First-principles data

Crystal; Space group; System; lab value; Theory; Result
Nb3CoNi2Si3; P3m1; +1% biaxial strain in the (0001) plane; -; r2SCAN; "cell parameter a 3.855 Å; cell parameter along the c axis 10.56 Å; calculated density 6.589 g/cc; average nearest-neighbor distance 2.381 Å; shortest Co–neighbor distance in the first coordination shell 2.343 Å; distance from Co to its farthest first-shell neighbor 2.466 Å"
VTaS4; P2/c, monoclinic; -; -; r2SCAN; "cell parameter a 5.471 Å; b-axis length 6.905 Å; cell parameter along the c axis 5.803 Å; calculated density 5.456 g/cc; average nearest-neighbor distance 2.307 Å"
WIr5Al4; P4/mmm; -; -; r2SCAN; "cell parameter a 2.922 Å; cell parameter along the c axis 16.01 Å; calculated density 15.21 g/cc; average nearest-neighbor distance 2.593 Å"
SnCl2F; I4/mmm, tetragonal; -; -; HSE06; "cell parameter a 7.438 Å; cell parameter along the c axis 8.661 Å; calculated density 2.892 g/cc; average nearest-neighbor distance 2.258 Å; shortest Cl–neighbor distance in the first coordination shell 2.421 Å; distance from Cl to its farthest first-shell neighbor 2.421 Å"
La4O3; I4/mmm, tetragonal; ε_biax = -0.5% in the (001) plane; -; r2SCAN; "cell parameter a 5.103 Å; cell parameter along the c axis 10.61 Å; calculated density 7.258 g/cc; average nearest-neighbor distance 2.553 Å; shortest La–neighbor distance in the first coordination shell 2.552 Å; distance from La to its farthest first-shell neighbor 2.652 Å"
Ti3PtSi4; Pm, monoclinic; -0.75% [001] uniaxial strain; -; r2SCAN; "cell parameter a 4.932 Å; b-axis length 3.722 Å; cell parameter along the c axis 6.411 Å; calculated density 6.365 g/cc; average nearest-neighbor distance 2.468 Å; shortest Si–neighbor distance in the first coordination shell 2.422 Å"
KNaBeGeCl6; R3, rhombohedral; ε_biax = -2% in the (0001) plane; -; HSE06; "cell parameter a 6.680 Å; cell parameter along the c axis 22.61 Å; calculated density 2.032 g/cc; average nearest-neighbor distance 2.304 Å; shortest Na–neighbor distance in the first coordination shell 2.855 Å; distance from Na to its farthest first-shell neighbor 2.908 Å"
ZrTiSSe3; Pm, monoclinic; +0.5% [001] uniaxial strain; -; r²SCAN+rVV10; "cell parameter a 6.053 Å; b-axis length 3.639 Å; cell parameter along the c axis 6.344 Å; calculated density 4.849 g/cc; average nearest-neighbor distance 2.532 Å; shortest S–neighbor distance in the first coordination shell 2.448 Å"
Ta3In2S6; R32, rhombohedral; -; -; PBEsol; "cell parameter a 5.733 Å; cell parameter along the c axis 23.83 Å; calculated density 7.087 g/cc; average nearest-neighbor distance 2.545 Å"
MgInSnSb; P4mm, tetragonal; +0.75% [001] uniaxial strain; -; r2SCAN; "cell parameter a 3.354 Å; cell parameter along the c axis 9.180 Å; calculated density 6.105 g/cc; average nearest-neighbor distance 3.173 Å; shortest Mg–neighbor distance in the first coordination shell 3.088 Å; distance from Mg to its farthest first-shell neighbor 3.354 Å"
C8H6Te2; P21/c; at 0.5 GPa; -; HSE06+D3; "cell parameter a 9.598 Å; b-axis length 5.856 Å; cell parameter along the c axis 8.123 Å; calculated density 2.783 g/cc; average nearest-neighbor distance 1.239 Å; shortest H–neighbor distance in the first coordination shell 1.080 Å"
TiCo2Al2; R3m, rhombohedral; -; -; PBEsol; "cell parameter a 2.740 Å; cell parameter along the c axis 29.98 Å; calculated density 5.614 g/cc; average nearest-neighbor distance 2.465 Å; shortest Co–neighbor distance in the first coordination shell 2.455 Å; distance from Co to its farthest first-shell neighbor 2.740 Å"
Ca4CdSn2; R-3m, rhombohedral; -; -; r2SCAN; "cell parameter a 5.385 Å; cell parameter along the c axis 26.30 Å; calculated density 3.847 g/cc; average nearest-neighbor distance 3.270 Å; shortest Sn–neighbor distance in the first coordination shell 3.249 Å; distance from Sn to its farthest first-shell neighbor 3.340 Å"
Co4Pt3Mn2; C2/m, monoclinic; ε_biax = -2.4% in the (001) plane; -; PBEsol; "cell parameter a 10.78 Å; b-axis length 3.560 Å; cell parameter along the c axis 6.025 Å; calculated density 14.02 g/cc; average nearest-neighbor distance 2.476 Å; shortest Pt–neighbor distance in the first coordination shell 2.544 Å"
C2H3AgClN; P21/m, monoclinic; -; -; HSE06+D3; "cell parameter a 3.955 Å; b-axis length 6.544 Å; cell parameter along the c axis 8.965 Å; calculated density 2.667 g/cc; average nearest-neighbor distance 1.388 Å; conventional-cell β 98.26 deg"
NbPdSi; Pnma, orthorhombic; ε_biax = +1% in the (001) plane; NbPdSi (Pnma): a = 6.43, b = 3.767, c = 7.444 Å (Guinier powder X-ray diffraction, on the paper's own axes); r2SCAN; "cell parameter a 6.529 Å; b-axis length 3.789 Å; cell parameter along the c axis 7.387 Å; calculated density 8.266 g/cc; average nearest-neighbor distance 2.505 Å; shortest Pd–neighbor distance in the first coordination shell 2.414 Å"
TiPdGe; Pnma, orthorhombic; +1% [001] uniaxial strain; TiPdGe (Pnma): a = 6.371, b = 3.857, c = 7.537 Å (X-ray diffraction, on the paper's own axes); r2SCAN; "cell parameter a 6.389 Å; b-axis length 3.828 Å; cell parameter along the c axis 7.630 Å; calculated density 8.077 g/cc; average nearest-neighbor distance 2.531 Å; shortest Ti–neighbor distance in the first coordination shell 2.653 Å"
SiGeC2; P3m1; at 4 GPa; -; HSE06; "cell parameter a 3.127 Å; cell parameter along the c axis 20.49 Å; calculated density 4.775 g/cc; average nearest-neighbor distance 1.901 Å; shortest Si–neighbor distance in the first coordination shell 1.872 Å; distance from Si to its farthest first-shell neighbor 1.906 Å"
Mo2SSeTe2; P3m1, trigonal; -; -; r²SCAN+rVV10; "cell parameter a 3.388 Å; cell parameter along the c axis 26.87 Å; calculated density 6.940 g/cc; average nearest-neighbor distance 2.561 Å"
LuBiO2; R-3m; +0.75% uniaxial strain along [0001]; -; r2SCAN; "cell parameter a 3.429 Å; cell parameter along the c axis 20.87 Å; calculated density 9.747 g/cc; average nearest-neighbor distance 2.291 Å; shortest O–neighbor distance in the first coordination shell 2.253 Å; distance from O to its farthest first-shell neighbor 2.405 Å"
BaTa2Se2S4; Cm, monoclinic; at 0.5 GPa; -; HSE06; "cell parameter a 11.82 Å; b-axis length 4.709 Å; cell parameter along the c axis 9.499 Å; calculated density 5.255 g/cc; average nearest-neighbor distance 2.421 Å; shortest Ta–neighbor distance in the first coordination shell 2.246 Å"
Hf2Ti2S5Se3; Pm; -; -; HSE06+D3; "cell parameter a 6.152 Å; b-axis length 3.563 Å; cell parameter along the c axis 12.14 Å; calculated density 5.306 g/cc; average nearest-neighbor distance 2.475 Å; conventional-cell β 90.80 deg"
WMoRu5Ag; Amm2, orthorhombic; ε_biax = +2.4% in the (001) plane; -; r2SCAN; "cell parameter a 4.488 Å; b-axis length 5.669 Å; cell parameter along the c axis 9.306 Å; calculated density 12.53 g/cc; average nearest-neighbor distance 2.675 Å; shortest Ru–neighbor distance in the first coordination shell 2.626 Å"
Ag3Mn3VS8; R-3m; -; -; PBEsol; "cell parameter a 6.762 Å; cell parameter along the c axis 19.24 Å; calculated density 5.204 g/cc; average nearest-neighbor distance 2.434 Å; shortest V–neighbor distance in the first coordination shell 2.376 Å; distance from V to its farthest first-shell neighbor 2.376 Å"